Computed values

- IrCoSi2 in Pmn2_1: SCAN (remark: doubtful: it includes the strain energy of another functional's geometry) formation energy -0.60 eV per atom
- IrCuGa4 in P4/mmm: r2SCAN+rVV10 formation energy -0.26 eV per atom
- CuAgCdGeS3Se in P1: HSE formation energy -0.47 eV per atom
- Zn7Se2Te5 in C2/m: vdW-DF3-opt1 (remark: doubtful: it includes the strain energy of another functional's geometry) formation energy -0.25 eV per atom
- Nb2MoAl9 in Fmmm: BEEF-vdW formation energy -0.39 eV per atom
- CuZr2As3 in P-4m2: WC formation energy -0.77 eV per atom
- In2Al5As4P3 in R3m: r²SCAN formation energy -0.56 eV per atom
- MgTiO3 in Cmc21: r²SCAN formation energy -3.16 eV per atom [experimental value: MgTiO3 (R-3): formation enthalpy = -1570 kJ/mol (298 K, Kubaschewski's thermochemical tables)]
- VNi2Si2 in I4/mmm: N12 formation energy -0.62 eV per atom
- Ge3Sn in P3m1: HSE (remark: doubtful: it includes the strain energy of another functional's geometry) formation energy 0.07 eV per atom
- Ru5Pt in P-62m: r²SCAN formation energy 0.01 eV per atom
- ordered InP0.75Sb0.25 in Pmm2: GGA-PBEsol formation energy -0.14 eV per atom
- SrLuCuSe3 in Cmcm: r2SCAN+SOC formation energy -1.75 eV per atom
- Ti2NbAl9 in P-3m1: r²SCAN formation energy -0.38 eV per atom
- ordered Sc0.5In0.25Ga0.25N in Cmmm: GGA-PBEsol formation energy -0.95 eV per atom
- AgGaSe2 in P3m1: r²SCAN formation energy -0.39 eV per atom [experimental value: AgGaSe2 (I-42d): formation enthalpy = -239.4 kJ/mol (298 K, EMF)]